[optB88-vdW] antifluorite disodium sulfide: formation energy = -1.22 eV per atom [observed: formation enthalpy -89.8 kcal/mol, or -1.3 eV/atom (291 K)]
[HSE06+D3] Tl4PbTe3 (#140): lattice constant a = 8.711 Å, lattice constant c = 12.891 Å [observed: a = 8.841, c = 13.056 Å (tetragonal, X-ray diffraction)]
[vdW-DF3-opt2] D03 triiron silicide: volume = 10.8 Å³ per atom [observed: volume 11.34 Å³/atom (diffraction)]
[r2SCAN+U] garnet-type Co3Al2Si3O12: lattice constant a = 11.456 Å [observed: a = 11.46 Å (diffraction)]
[PBEsol] FeOCl (Pmmn): formation energy = -1.05 eV per atom [observed: formation enthalpy -411 kJ/mol (powder, 298.15 K, HCl solution calorimetry)]
[PET-OMat (a learned potential that was trained on PBE), at its own relaxed structure and not DFT's] TiFe (#221): formation energy = -0.42 eV per atom [observed: formation enthalpy -45 kJ/mol, or -0.2332 eV/atom (298 K, solution calorimetry in liquid Al)]
[r2SCAN+D3] pentasilver orthoperiodate (#167): computed band gap = 0.32 eV [observed: band gap 1.4 eV (optical)]
[PBE] BaAg2SnS4 (#23): formation energy = -0.78 eV per atom
[rVV10] zinc-blende GaN (F-43m): TO phonon at Γ = 510 cm⁻¹ [observed: zone-centre TO phonon 555 cm⁻¹ (zincblende, 298 K, Raman)]
[r2SCAN0] 2H-gallium monosulfide: computed least direct gap = 3.88 eV [observed: smallest direct gap 3.05 eV]
[BEEF-vdW, with its ensemble's spread] L10 FePt (P4/mmm): formation energy = -0.24 eV per atom [observed: formation enthalpy -45.9 kJ/mol (give or take 0.02)]
[MS2] manganese dibromide (#164): volume = 28.4 Å³ per atom
[r2SCAN+D3] MoF5 (C2/m) (remark: D3 may have made this false): volume = 13.8 Å³ per atom [observed: volume 14.65 Å³/atom (diffraction)]
[PBE+D3] BaTe4O9 (#15): electronic permittivity = 4.59
[DD-RSH-CAM with spin-orbit coupling] CsPbI2Br (#62), r2SCAN+rVV10 optimized structure: computed least direct gap = 1.92 eV
[MS2] Li3NiCoMnO6 (#5): lattice constant a = 4.937 Å, lattice constant b = 8.549 Å, lattice constant c = 4.991 Å, cell angle β = 109.39 degrees
[B3LYP] Fe2Mo3O8 (P63mc): volume = 11.5 Å³ per atom [observed: volume 11.16 Å³/atom (diffraction)]
[HSE06] Ba2V2Te2O11 (#11), structure relaxed at the r²SCAN level: computed band gap = 4.58 eV
[HSEsol] strontium gallium sulfide (#70): computed band gap = 3.89 eV [observed: band gap 4.4 eV (orthorhombic)]
[revPBE+D3] hexagonal perovskite Ba5Nb4O15: formation energy = -2.89 eV per atom
[r²SCAN] marcasite-type chromium diantimonide: volume = 23.4 Å³ per atom [observed: volume 22.59 Å³/atom (diffraction)]
[r2SCAN+rVV10] RbPSe6 (#29): formation energy = -0.42 eV per atom
[OFR2] ZrGeTe4 (#36): computed least direct gap = 0.48 eV
[LC-ωPBE] La4InSbS9 (#92), structure relaxed at the r²SCAN level: computed band gap = 8.03 eV [observed: optical gap 2.07 eV]
[optB88-vdW] lutetium manganite (#185): elastic constant C33 = 343 GPa, elastic constant C44 = 95.4 GPa, elastic constant C66 = 55.1 GPa
[r2SCAN+rVV10] Nd2Te3 (Pnma): volume = 32.5 Å³ per atom [observed: volume 31.72 Å³/atom (153 K, diffraction)]
[optB88-vdW] beta-Ag8SnSe6 (remark: it relaxed far from the starting structure): formation energy = -0.12 eV per atom [observed: formation enthalpy -320.4 kJ/mol, or -0.2214 eV/atom (EMF with Ag4RbI5 solid electrolyte)]
[HSE06+D3] B27 titanium monosilicide: formation energy = -0.94 eV per atom [observed: formation enthalpy -39.2 kcal/mol (orthorhombic)]
[LDA] kagome Fe3Sn2: net magnetic moment = 1.06 μB per atom [observed: net moment 1.18 μB/atom (roughly, at 5 K)]
[vdW-DF-cx] rutile MnF2 (P42/mnm): lattice constant a = 4.882 Å, lattice constant c = 3.300 Å [observed: a = 4.873, c = 3.31 Å (rutile)]
[r2SCANh] pentavanadium trisilicide (#140): net magnetic moment = 0.00 μB per atom
[r2SCAN-L] Cr5Si3 (I4/mcm): spin moment of Cr = 0.90 μB, spin moment of Si = 0.00 μB